CuCr2O4 (I41/amd), double counting: fixed, kelvin: 600 | r²SCAN+DMFT at 600 K with a fixed double counting, paramagnetic | paramagnet's largest lasting local moment along one axis by DMFT 2.86 μB
NaCo2Ga3 (Cmcm) | DFT-r2SCAN | shear modulus 38 GPa | Young's modulus 97 GPa
Na₄CuO₃ (Cc, #9) | DFT-HSE06 | volume 14.6 Å³ per atom
hexagonal elpasolite Cs₂NaAlF₆ | DFT-r2SCAN | volume 16.3 Å³ per atom [experimental value: volume = 16.46 Å³/atom (diffraction)]
VMo₄Si₃ (I4/mcm, #140) | DFT-r2SCAN | net magnetic moment 0.00 μB per atom
SnGeO₄ (Cmmm, #65), neutral O-site vacancy, O-rich | DFT-HSE06 | formation energy 4.00 eV
HfAl (Pnma, #62) | DFT-r2SCAN | volume 18.7 Å³ per atom
LiBiSi₂O₆ (C2/c, #15) | DFT-r2SCAN | electronic permittivity by r2SCAN 3.24
Cs₂₄Pr₈BiSb₁₅O₄₈ (P3m1, #156) | DFT-r2SCAN (remark: 4f levels left out) | calculated band gap 3.25 eV
Nb₃AlC₂ (P6₃/mmc, #194) | DFT-PBEsol | density 6.91 g/cm³ | energy above competing phases -11 meV/atom | states at Fermi level 0.28 per eV per atom
Tc₂N (P6₃/mmc, #194) | DFT-r2SCAN | volume 11.1 Å³ per atom
CuHg2AlSe4 (I-4) | HSE06+D3 | calculated band gap 0.99 eV
Rh₃SbTe (Cmcm, #63) | a learned potential | height above the crystal of the lowest other structure that a search finds, as a learned potential, and not DFT, relaxes both 21 meV per atom
TaGe₃₂Si₃₁ (P4̄3m, #215) | DFT-r2SCAN | bulk modulus 83 GPa
Fe₈Ir (I4/mmm, #139) | DFT-r2SCAN | energy of the cheapest swap of two unlike atoms -0.05 eV
Cu₂HgSiTe₂Se₂ (C2, #5) | the study of doping limits (r²SCAN, against HSE06's band edges) | n-type doping limit below the conduction-band bottom 0.372 eV | p-type doping limit above the valence-band top -0.18 eV